Calculated properties

Crystal  Space group  Case  Theory  Remark  Result  experiment
bcc iron  -  Mg substitutional (MgFe), substitution level 1/32  r2SCAN+rVV10  -  ΔE_sub 1.0 eV  -
Mo5Ge3C  P63/mcm, hexagonal  B atom occupying a C lattice site (BC), substitution level 1/4  DFT-r2SCAN  -  a-axis length 7.418 Å; unit-cell edge length c 5.307 Å; average distance from the dopant site to its 6 nearest neighbors 2.186 Å; atomic volume change ΔΩ/Ω_0 0.154 %  -
SiGe3O8  Cc  -  DFT-r2SCAN  -  formation enthalpy -2.1 eV per atom  -
LiAlS2  I-42d  -  PET-MAD-S 1.6 (machine-learned potential)  -  atomic volume 20 Å^3/atom  -
Ca3STe2  P63/mmc  (10-10) surface, 11.0 Å film  DFT-r2SCAN  doubtful: the cells may differ in a second way, such as a distortion that only some of them made, so their differences needn't come from the stated change  electron affinity (EA) 3.5 eV  -
MnCo  Pmma, orthorhombic  (100) facet, 5.8 Å thin film  r2SCAN+SOC  -  N(E) within ~0.2 eV of E_F 1.182 states/eV per atom; largest on-site spin moment 3.497 Bohr magnetons; magnitude of the largest atomic orbital magnetic moment 0.073 Bohr magnetons  -
W2VSnS8  Cm, monoclinic  Ta atom occupying a W lattice site (Ta_W) (site 1 of 2), substitution level 1/4  MACE-MPA-0 (machine-learned potential)  doubtful: it includes the strain energy of another functional's geometry  ΔE_sub -1.0 eV  -
IrAg2Zn8  Immm, orthorhombic  (001) facet, 17.0 Å thin film  DFT-PBEsol  -  specific surface energy 1.1 J m-2  -
HfNiCuIn  P-3m1, trigonal  neutral Cu on the Ni site (CuNi), calculated in a cell of 32 atoms  DFT-r2SCAN  -  N(E) within ~0.4 eV of E_F 0.467 states/eV per atom  -
IrP2  P21/c  (010) surface, 11.6 Å film  DFT-HSE06  -  VBM depth below vacuum 5.4 eV  -
Pb2CuO3  Immm, orthorhombic  -  DFT-r2SCAN  -  atomic volume 15 Å^3/atom  -
Hf2NiGe2  C2/m, monoclinic  -  DFT-PBEsol  -  atomic volume 16 Å^3/atom  -
strontium zinc oxide  Pna21, orthorhombic  -  DFT-PBEsol  -  calculated largest eigenvalue gap in the neighborhood of the Fermi level 2.048 eV; calculated gap between the highest occupied and lowest unoccupied levels 2.048 eV  SrZnO2 (Pnma): band gap = 3.95 eV (nanostructure, optical absorption edge)
HgI2  I41/amd  -  r2SCAN+rVV10  -  calculated energy gap 1.6 eV  HgI2 (tetragonal (red), P42/nmc): band gap = 2.1 eV (single crystal)
Ca3Ni4In4  I-43m, cubic  -  PET-OMat-S (machine-learned potential)  -  formation enthalpy -0.3 eV per atom  -
W2B  I4/mcm  O substituting for B, 12.5% O  DFT-HSE06  -  N(E) within ~0.4 eV of E_F 0.477 states/eV per atom  -
K2AgVCl6  P-3m1, trigonal  -  SevenNet-0 (machine-learned potential)  -  G_H 5.30 GPa; Young's modulus (Voigt–Reuss–Hill average) 14.26 GPa; elastic stiffness coefficient c11 26.03 GPa; elastic stiffness coefficient c12 10.93 GPa; elastic stiffness coefficient c13 8.57 GPa; elastic stiffness coefficient c33 29.73 GPa  -
CaMnF6  C2/m, monoclinic  (100) facet, 3.9 Å thin film  DFT-r2SCAN  -  magnetic moment per atom 0.4 Bohr magnetons per atom  -
Ga4Al2P4SbAs  Cmmm, orthorhombic  -  DFT (LDA)  doubtful: it includes the strain energy of another functional's geometry  mixing energy relative to Ga2AlP2As and Ga2AlP2Sb in the I4/mmm structure 7.088 meV/atom  -
Sr3Ca4  I4/mmm, tetragonal  (101) facet, 9.0 Å thin film  r2SCAN+rVV10  -  N(E) within ~0.2 eV of E_F 1.363 states/eV per atom  -
tungsten mononitride  Pm-3m, cubic  O atom occupying a N lattice site (ON), substitution level 1/12  DFT-r2SCAN  -  a-axis length 4.102 Å; average distance from the dopant site to its 4 nearest neighbors 2.116 Å; atomic volume change ΔΩ/Ω_0 0.085 %  -
rutile titania  -  -  r2SCAN0  -  calculated energy gap 4.5 eV  band gap = 3.0 eV (rutile, bulk)
Zr4GaSb  P4/mcc  Zn substituting for Ga, 1 in 4  DFT-PBEsol  -  ΔE_sub 1.1 eV  -
Ge3Se4  C2/m, monoclinic  (010) facet, 5.6 Å thin film  DFT-r2SCAN  -  specific surface energy 0.4 J m-2  -